Compound & Symmetry & System & Functional & Result & experiment \\
\hline
orthorhombic Pt1 Sn1 Te4 & Imma & - & DFT-PBEsol & unit-cell edge length a 7.904 Å; lattice parameter b 8.158 Å; c-axis length 11.29 Å; crystallographic density D$_x$ 7.520 g/cm3; average distance from each atom to its closest neighbor 2.725 Å; smallest interatomic separation 2.683 Å & - \\
orthorhombic S4 Sb1 Sc1 Sn1 & F222 & - & DFT-PBEsol & unit-cell edge length a 7.690 Å; lattice parameter b 7.696 Å; c-axis length 10.83 Å; crystallographic density D$_x$ 4.285 g/cm3; average distance from each atom to its closest neighbor 2.610 Å; avg. distance from Sn to its 6 NNs 2.784 Å & - \\
trigonal As1 B2 Ga1 Sb2 & P3m1 & Zn-for-B substitution (next to 3 As and 1 Sb), 1/8 substitution & DFT-PBE & unit-cell edge length a 3.839 Å; c-axis length 9.792 Å; average distance from the dopant site to its 4 nearest neighbors 2.483 Å; volume change per atom 3.317 % & - \\
rock salt lithium chloride & - & - & DFT-PBE & unit-cell edge length a 5.142 Å; crystallographic density D$_x$ 2.071 g/cm3; average distance from each atom to its closest neighbor 2.571 Å; avg. distance from Cl to its 6 NNs 2.571 Å & a = 5.13 Å (cF8), density = 2.07 g/cm³ (theoretical density) \\
rhombohedral Hf1 O3 Sn1 & R-3 & - & rev-vdW-DF2 & unit-cell edge length a 5.413 Å; c-axis length 20.39 Å; crystallographic density D$_x$ 6.649 g/cm3; average distance from each atom to its closest neighbor 2.102 Å; average spacing between adjacent layers 6.795 Å & - \\
trigonal Al5 Ga1 N6 & P31m & O-for-N substitution (site 2 of 3), 1/18 substitution & DFT (r2SCAN) & unit-cell edge length a 5.389 Å; c-axis length 5.089 Å; average distance from the dopant site to its 4 nearest neighbors 2.025 Å; volume change per atom 1.017 % & - \\
rhombohedral ordered HgSe$_{0.4}$Te$_{0.6}$ & R3m & - & DFT-PBEsol & unit-cell edge length a 4.509 Å; c-axis length 55.19 Å; crystallographic density D$_x$ 7.913 g/cm3; average distance from each atom to its closest neighbor 2.723 Å; smallest interatomic separation 2.648 Å & - \\
3R-silver nickelate & R-3m & - & DFT-PBE & unit-cell edge length a 2.961 Å; c-axis length 18.49 Å & a = 2.939, c = 18.37 Å (diffraction) \\
B2 nickel monoaluminide & - & Co-for-Ni substitution, 1/16 substitution & DFT-PBE & unit-cell edge length a 2.890 Å; average distance from the dopant site to its 8 nearest neighbors 2.495 Å; volume change per atom -0.276 % & - \\
tetragonal Ge6 Si5 Ta1 & P-4m2 & - & DFT-PBEsol & unit-cell edge length a 3.921 Å; c-axis length 17.20 Å & - \\
tetragonal Al1 As2 Ga3 Sb2 & P-4m2 & Zn-for-Ga substitution (next to 4 As), x_Zn = 16.7% & DFT-PBEsol & unit-cell edge length a 4.162 Å; c-axis length 11.84 Å; average distance from the dopant site to its 4 nearest neighbors 2.462 Å; volume change per atom -0.750 % & - \\
rhombohedral ordered In$_{0.5}$Ga$_{0.5}$Te & R-3m & - & DFT (LDA) & unit-cell edge length a 4.191 Å; c-axis length 20.62 Å; crystallographic density D$_x$ 6.984 g/cm3; average distance from each atom to its closest neighbor 2.944 Å; smallest interatomic separation 2.919 Å & - \\
rhombohedral C4 Nb1 Zr3 & R-3m & - & DFT-PBE & unit-cell edge length a 3.286 Å; c-axis length 32.25 Å & - \\
hexagonal C5 Mo3 Ta2 & P-6m2 & O-for-C substitution (site 3 of 3), x_O = 20% & DFT-PBEsol & unit-cell edge length a 2.932 Å; c-axis length 14.33 Å; average distance from the dopant site to its 6 nearest neighbors 2.245 Å; volume change per atom 0.457 % & - \\
CuAl2-type Zr$_2$Rh & - & - & DFT (r2SCAN) & unit-cell edge length a 6.492 Å; c-axis length 5.652 Å & a = 6.496, c = 5.605 Å \\
tetragonal γ-lithium aluminum oxide & - & - & DFT-PBEsol & unit-cell edge length a 5.171 Å; c-axis length 6.258 Å & a = 5.169, c = 6.268 Å (γ) \\
rhombohedral BTO & - & Fe-for-Ti substitution, 1/7 substitution & DFT-PBEsol & unit-cell edge length a 5.638 Å; c-axis length 6.936 Å; average distance from the dopant site to its 3 nearest neighbors 1.863 Å; volume change per atom -0.492 % & - \\
PdSeS & Pca21 & - & DFT-PBE & unit-cell edge length a 5.763 Å; lattice parameter b 5.642 Å; c-axis length 8.578 Å; crystallographic density D$_x$ 5.179 g/cm3; average distance from each atom to its closest neighbor 2.298 Å; smallest interatomic separation 2.273 Å & - \\
TaSTe & F-43m & - & DFT-PBE & unit-cell edge length a 10.64 Å; crystallographic density D$_x$ 7.521 g/cm3; average distance from each atom to its closest neighbor 2.596 Å; smallest interatomic separation 2.430 Å & - \\
Ti2TaNbC4 & P2/m & - & DFT-PBE & unit-cell edge length a 5.395 Å; lattice parameter b 3.122 Å; c-axis length 5.410 Å & - \\
HfTiSe4 & - & Sb substituting for Hf in a sheet, 1 in 6 & DFT (r2SCAN) & unit-cell edge length a 3.688 Å; lattice parameter b 6.393 Å; z$_{max}$ − z$_{min}$ of the atomic positions 3.126 Å; average distance from the dopant site to its 6 nearest neighbors 2.727 Å; areal strain based on area per atom 0.695 % & - \\
orthorhombic iron(III) niobate & Cmmm & - & DFT-PBE & unit-cell edge length a 6.577 Å; lattice parameter b 6.759 Å; c-axis length 3.062 Å & - \\
SrMgSe2 & R-3m & Br substituting for Se, under -1.5% of biaxial strain in the (0001) plane ({111} on the underlying cubic axes), 12.5% Br & DFT-PBEsol & unit-cell edge length a 4.063 Å; c-axis length 20.57 Å; average distance from the dopant site to its 6 nearest neighbors 3.008 Å; volume change per atom 0.865 % & - \\
orthorhombic Al1 O6 Pb2 V1 & Amm2 & - & DFT (LDA) & unit-cell edge length a 7.527 Å; lattice parameter b 5.429 Å; c-axis length 5.478 Å & - \\
shandite-type Co$_3$Sn$_2$S$_2$ & - & Sb-for-Sn substitution (8-fold site), x_Sb = 25% & DFT-PBE & unit-cell edge length a 5.410 Å; c-axis length 13.10 Å; average distance from the dopant site to its 8 nearest neighbors 2.748 Å; volume change per atom 0.346 % & - \\
2H-WSSe & P6$_3$mc & - & PBE+D3(BJ) & unit-cell edge length a 3.216 Å; c-axis length 12.44 Å; crystallographic density D$_x$ 8.793 g/cm3; average distance from each atom to its closest neighbor 2.452 Å; average spacing between adjacent layers 6.218 Å & - \\
tetragonal Al1 Co1 Fe2 & P4/mmm & - & DFT-PBEsol & unit-cell edge length a 2.701 Å; c-axis length 6.211 Å; crystallographic density D$_x$ 7.241 g/cm3; average distance from each atom to its closest neighbor 2.437 Å; smallest interatomic separation 2.412 Å & - \\
trigonal lithium hexafluorostannate & P-31m & - & DFT (r2SCAN) & unit-cell edge length a 4.924 Å; c-axis length 4.554 Å; crystallographic density D$_x$ 4.282 g/cm3; average distance from each atom to its closest neighbor 1.985 Å; smallest interatomic separation 1.981 Å & a = 4.95, c = 4.56 Å (α, Li2ZrF6 type, low-temperature phase) \\
cubic cobalt & Fd-3m & Rh on a lattice site (16-fold site), 1/24 substitution & DFT-PBEsol & unit-cell edge length a 6.422 Å; average distance from the dopant site to its 16 nearest neighbors 2.714 Å; volume change per atom 0.878 % & - \\
MoPt2Si3 & Pmc21 & Zn substituting for Si (next to 1 Mo, 5 Pt and 2 Si), 1 in 12 & DFT-PBEsol & unit-cell edge length a 3.470 Å; lattice parameter b 9.209 Å; c-axis length 5.474 Å; average distance from the dopant site to its 8 nearest neighbors 2.623 Å; volume change per atom 0.259 % & - \\
orthorhombic Al3 As2 B1 Sb2 & Amm2 & - & DFT (r2SCAN) & unit-cell edge length a 4.030 Å; lattice parameter b 8.067 Å; c-axis length 11.53 Å; crystallographic density D$_x$ 4.298 g/cm3; average distance from each atom to its closest neighbor 2.379 Å; avg. distance from Al to its 4 NNs 2.543 Å & - \\
monoclinic titanium disilicide & C2/c & - & DFT-PBEsol & unit-cell edge length a 3.517 Å; lattice parameter b 13.35 Å; c-axis length 3.556 Å & - \\